DFT results

With hybrid DFT (HSE06), we obtain for InGaTe$_{3}$ (#9) a computed smallest direct band-gap energy E$_{g}$,dir of 1.50 eV, a bandgap calculated with spin–orbit coupling (SOC) of 1.30 eV, a calculated density of 5.40 g cm⁻³ and a decomposition energy ΔE$_{d}$ (compound minus competing phases) of 2 meV/atom. With hybrid DFT (HSE06), we obtain for Ga2TiS4 (P3m1) a computed smallest direct band-gap energy E$_{g}$,dir of 1.34 eV, a bandgap calculated with spin–orbit coupling (SOC) of 1.16 eV, a calculated density of 3.15 g cm⁻³ and a decomposition energy ΔE$_{d}$ (compound minus competing phases) of 34 meV/atom. Calculations on Cs2TiO3 (Cmcm) with hybrid DFT (HSE06) yield a computed smallest direct band-gap energy E$_{g}$,dir of 5.18 eV, a calculated density of 4.24 g cm⁻³ and a decomposition energy ΔE$_{d}$ (compound minus competing phases) of 7 meV/atom. With hybrid DFT (HSE06), we obtain for NaLi$_{2}$In$_{3}$Rh$_{4}$F$_{24}$ (#148) a computed smallest direct band-gap energy E$_{g}$,dir of 3.64 eV. Calculations on Sb$_{2}$TeSe$_{3}$ (#11) with hybrid DFT (HSE06) yield a computed smallest direct band-gap energy E$_{g}$,dir of 0.53 eV and a bandgap calculated with spin–orbit coupling (SOC) of 0.39 eV. With hybrid DFT (HSE06), we obtain for LaVO$_{4}$ (#88) a computed smallest direct band-gap energy E$_{g}$,dir of 4.80 eV. With r2SCAN+rVV10, we obtain for CaBiMn$_{2}$GaO$_{8}$ (#11) a computed smallest direct band-gap energy E$_{g}$,dir of 2.05 eV. Calculations on TlW2SbSe6 (Pc) with HSE06+D3 yield a computed smallest direct band-gap energy E$_{g}$,dir of 1.24 eV, a bandgap calculated with spin–orbit coupling (SOC) of 0.94 eV, a calculated density of 8.47 g cm⁻³ and a decomposition energy ΔE$_{d}$ (compound minus competing phases) of 68 meV/atom. With hybrid DFT (HSE06), we obtain for RbKVSeO$_{5}$F (#14) a computed smallest direct band-gap energy E$_{g}$,dir of 4.89 eV and a bandgap calculated with spin–orbit coupling (SOC) of 4.81 eV. Calculations on Y$_{3}$ScO$_{6}$ (#206) with hybrid DFT (HSE06) yield a computed smallest direct band-gap energy E$_{g}$,dir of 5.40 eV, a calculated density of 4.81 g cm⁻³ and a decomposition energy ΔE$_{d}$ (compound minus competing phases) of 28 meV/atom. In the lab, KMgBi (P4/nmm) shows a band gap of 0.02 eV (single crystal, 5.2 K, scanning tunnelling spectroscopy). Calculations on KMgBi (#129) with hybrid DFT (HSE06) yield a computed smallest direct band-gap energy E$_{g}$,dir of 1.05 eV. With hybrid DFT (HSE06), we obtain for Mg2Hf3Se8 (P213) a computed smallest direct band-gap energy E$_{g}$,dir of 1.84 eV. With hybrid DFT (HSE06), we obtain for Ti$_{3}$B$_{8}$O$_{6}$N$_{8}$ (#143) a computed smallest direct band-gap energy E$_{g}$,dir of 2.11 eV. Calculations on CsMgAlH$_{6}$ (#74) with hybrid DFT (HSE06) yield a computed smallest direct band-gap energy E$_{g}$,dir of 4.73 eV and a bandgap calculated with spin–orbit coupling (SOC) of 4.62 eV. Calculations on Ca$_{14}$Ti$_{13}$H$_{2}$O$_{39}$ (#6) with DFT (r2SCAN) yield a computed smallest direct band-gap energy E$_{g}$,dir of 2.47 eV. Calculations on Cu$_{2}$SiO$_{3}$ (#76) with hybrid DFT (HSE06) yield a computed smallest direct band-gap energy E$_{g}$,dir of 3.44 eV, a calculated density of 3.15 g cm⁻³ and a decomposition energy ΔE$_{d}$ (compound minus competing phases) of 49 meV/atom.